Calculated properties

## delta-TaN [Fm-3m]
MS2 results
volume: 10 Å³ per atom
experiment: TaN (P6/mmm): volume 11.31 Å³/atom (diffraction)

## HgF2 [Fm-3m]
r²SCAN+rVV10 results
cohesive energy: 2.49 eV per atom
experiment: cohesive energy 2.25 eV per atom (heats of formation)

## perovskite potassium zinc fluoride, geometry: r2SCAN
r²SCAN with independent particles and G0W0's gap, where absorption reaches 1 per μm results
remark: by direct transitions alone, 1.88 eV above the indirect gap
theoretical optical gap: 10.23 eV

## trichromium silicide (Cr3Si) [Pm-3n]
BEEF-vdW results
lattice constant a: 4.516 Å
experiment: a = 4.564 Å (A15, X-ray diffraction)

## wurtzite-stannite Cu2MgSiS4
r²SCAN+D3 results
formation energy: -0.8 eV per atom

## AlTi4N3 MAX phase
DFT-LDA results
volume: 11 Å³ per atom
experiment: volume 11.33 Å³/atom (diffraction)

## M'-type yttrium tantalate
rev-vdW-DF2 results
volume: 12 Å³ per atom
experiment: volume 12.22 Å³/atom (diffraction)

## Pd-In compound Pd2In3 [P-3m1]
PET-OMat (a learned potential that was trained on PBE), at its own relaxed structure and not DFT's results
formation energy: -0.5 eV per atom
experiment: formation enthalpy -276.2 kJ/mol (powder, 320 K, liquid-tin solution calorimetry)

## cesium copper zirconium sulfide (CsCuZrS3) [Cmcm]
DFT (PBEsol) results
lattice constant a: 3.732 Å
lattice constant b: 15.244 Å
lattice constant c: 9.716 Å
experiment: a = 3.781 Å (single crystal, 293 K, single-crystal X-ray diffraction, on the paper's own axes)

## LaAgSb2 [P4/nmm]
vdW-DF2 results
formation energy: -0.6 eV per atom

## yttrium dialuminide (YAl2) [Fd-3m]
PBE0 results
bulk modulus: 86 GPa
experiment: bulk modulus 80 GPa

## berndtite (tin disulfide) [P-3m1], geometry optimized at the r²SCAN+rVV10 level
r²SCAN+rVV10 with independent particles and G0W0's gap, at long wavelengths results
refractive index: 2.60
birefringence: 0.119
experiment: refractive index 2.16 (at 589 nm, least principal value), size of the birefringence 0.69 (CdI2 type, single crystal, at 690 nm)